| Formula | Space group | System | expt. | Theory | Remark | Result |
|---|---|---|---|---|---|---|
| Sc₂Si₂O₇ | P2₁/c | - | Sc2Si2O7 (thortveitite, C2/m): refractive index 1.793 (single crystal, at 589 nm, middle principal value) | r2SCAN, of the electrons alone, at long wavelengths | - | birefringence 0.061; refractive index 1.835 |
| KIn₃Cl₆ | Pmc2₁ | - | - | r2SCAN+rVV10 | - | ρ_calc 3.48 g/cm3; ΔE vs. competing phases 105 meV/atom; atomisation energy per atom 3.05 eV atom⁻¹; electronic density of states at the Fermi level N(E_F) 0.18 per eV per atom |
| MgGa₂HfN₄ | R-3m | - | - | r2SCAN, of the electrons alone, at long wavelengths | - | birefringence 0.118; refractive index 2.523 |
| Fe₂SiO₄ | Pnma | element: Fe | highest zone-centre phonon 947 cm⁻¹ (293 K, polarized Raman spectroscopy) | harmonic phonons (r2SCAN+U, with PBEsol+U's Born charges) | - | lowest ω_opt(Γ) (r2SCAN+U, < 0 if imaginary) 40 cm⁻¹; highest zone-centre mode frequency from r²SCAN+U, neglecting LO–TO splitting 947 cm⁻¹; r2SCAN+U frequency of the lowest cell-doubling zone-boundary phonon (imaginary modes listed as negative) 32 cm⁻¹; wavenumber of the largest imaginary mode at the r²SCAN+U level (written as negative, 0 if absent) 0 cm⁻¹; phonon ω_max (r2SCAN+U) 1009 cm⁻¹; centroid of the r2SCAN+U phonon DOS 409 cm⁻¹ |
| CuPdO₂ | Pmna | - | - | Meep, on r2SCAN+U with the gap of HSE06 | - | wire grid polarizer contrast ratio at 365 nm 14.1 dB; WGP transmittance at 365 nm 76 % |
| rhombohedral CsGeCl₃ | - | - | - | r2SCAN+rVV10 | - | shear modulus G 9 GPa; modulus of elasticity 23 GPa |
| monoclinic Bi₃FeMo₂O₁₂ | - | - | - | r2SCAN+U | - | shear modulus G 38 GPa; modulus of elasticity 99 GPa |
| TiIr₃O₈ | Immm | - | - | r2SCAN | - | bulk modulus B 281 GPa |
| HfZrRh2Sb2 | P-4m2 | - | - | r2SCAN | - | volume per atom 21 Å³/atom |
| CuNi₆O₁₂ | I4₁/amd | - | - | r2SCAN | - | shear modulus G 62 GPa; modulus of elasticity 162 GPa |
| U₈VMo₂Tc | Pmmm | (011) slab | - | r2SCAN+rVV10 | - | surface energy per unit area 2.5 J/m² |
| Na₂Ni₅CoO₁₂ | P2/m | - | - | r2SCAN+U | the magnetic order is undecided | net magnetization 0.1 μ_B/atom |
| Li₂Ti₃Pd₂AuIn₂Al | I-4m2 | - | - | r2SCAN | - | formation energy from the elements -0.5 eV atom⁻¹ |
| ordered Cd₀.₅Zn₀.₅Sb₂ | P2₁2₁2₁ | - | - | r2SCAN+rVV10 | - | r2SCAN phonon thermal conductivity in the a direction at 300 K from Boltzmann transport theory 3.48 W/m·K; κ_ph(300 K) parallel to b from the Peierls–Boltzmann equation at the r²SCAN level 3.52 W/m·K; lattice contribution to the c-axis thermal conductivity at 300 K from Boltzmann transport theory at the r2SCAN level 2.76 W/m·K; phonon mean free path at 50% cumulative lattice thermal conductivity at 300 K (BTE, r2SCAN) 165.4 nm; average LTC at 300 K excluding isotope scattering, from r2SCAN Boltzmann transport calculations 3.29 W/m·K; four-phonon scattering fraction for heat-carrying modes at 300 K from the Boltzmann transport equation with r2SCAN 11.4 % |
| delafossite LaCuO₂ | - | temperature: 300 | - | Boltzmann equation in r2SCAN+U | - | average lattice thermal conductivity at 300 K from the Boltzmann transport equation with r2SCAN+U 16.49 W/m·K; smallest principal value of the r2SCAN+U lattice thermal conductivity tensor at 300 K 13.58 W/m·K; κ_lat anisotropy (most conductive over least conductive direction) at T = 300 K calculated with r2SCAN+U 1.6; mean relative phonon linewidth at 300 K (r2SCAN+U) 2.5 %; κ_C/(κ_P + κ_C) at T = 300 K (r2SCAN+U phonon BTE) 0.90 % |
| SmNiB₄ | Pbam | (011) slab, spin-unpolarized | - | r2SCAN | - | WF 3.9 eV |